We ran r2SCAN meta-GGA on Mg2ZnSe2S (Cmc21) and found that its αe is 0.695, its polaron binding energy for electrons is 29 meV, its polaron effective mass m*p (electron) is 0.24 mₑ, its Fröhlich coupling constant α for holes is 1.51, its h⁺ polaron binding energy is 63 meV and its polaron-renormalized hole effective mass is 1.3 mₑ.

When GdVO4 (I41/a) is measured, the highest zone-centre phonon is 830 cm⁻¹ (Raman). When scheelite-type GdVO₄ is calculated with r2SCAN meta-GGA (remark: without LO-TO splitting), the highest Γ-point phonon frequency is 847 cm^-1.

When NdAlO₃ perovskite (R-3c, no. 167) is calculated with r2SCAN meta-GGA, the mean onsite force constant of the neodymium atoms is 212 N/m, the mean onsite force constant of the aluminum atoms is 331 N/m and the mean onsite force constant of the oxygen atoms is 222 N/m.

We ran r2SCAN meta-GGA on ZnSiP (C2/m) (at 300 K) and found that its phononic part of the thermal conductivity is 14 W m-1 K-1, its isotope-pure lattice thermal conductivity (LTC) is 14 W m-1 K-1, its κph with boundary scattering for 100 nm grains is 9.3 W m-1 K-1, its lattice component of thermal diffusivity is 7.4 mm²/s, its constant-volume volumetric heat capacity ρc_v is 1.87 MJ/(m³ K) and its anharmonic phonon line width in % of frequency (heat-capacity-weighted average) is 1.2.

We ran r²SCAN+SOC on free carriers (electrons) in Pb₂OF₂ (P4₂/nmc, no. 137) and found that its peak τ-scaled power factor σS²/τ at 300 K is 3.3 ×10¹⁰ W/(m K² s), its peak τ-scaled power factor σS²/τ at 600 K is 9.1 ×10¹⁰ W/(m K² s) and its peak τ-scaled power factor σS²/τ at 900 K is 16 ×10¹⁰ W/(m K² s).

When free carriers (electrons) in CaInNbO₅ (C2/c, no. 15) is calculated with r²SCAN+SOC, the peak τ-scaled power factor σS²/τ at 300 K is 3.1 ×10¹⁰ W/(m K² s), the peak τ-scaled power factor σS²/τ at 600 K is 10 ×10¹⁰ W/(m K² s) and the peak τ-scaled power factor σS²/τ at 900 K is 19 ×10¹⁰ W/(m K² s).

When mobile holes (h⁺) in SrAg₂Te₂ (P-3m1, no. 164) is calculated with HSE06+SOC, the Seebeck coefficient at 300 K and a carrier concentration of 1e+18 cm⁻³ is 372 μV/K, the Seebeck coefficient at 300 K and a carrier concentration of 1e+19 cm⁻³ is 203 μV/K, the Seebeck coefficient at 300 K and a carrier concentration of 1e+20 cm⁻³ is 102 μV/K and the Seebeck coefficient at 300 K and a carrier concentration of 1e+21 cm⁻³ is 27 μV/K.

We ran r²SCAN+rVV10 on SrCa2As2 (P-3m1) and found that its per-axis rms displacement of Sr atoms from equilibrium at 298 K is 0.111 angstrom, its per-axis rms displacement of Ca atoms from equilibrium at 298 K is 0.107 angstrom and its per-axis rms displacement of As atoms from equilibrium at 298 K is 0.102 angstrom.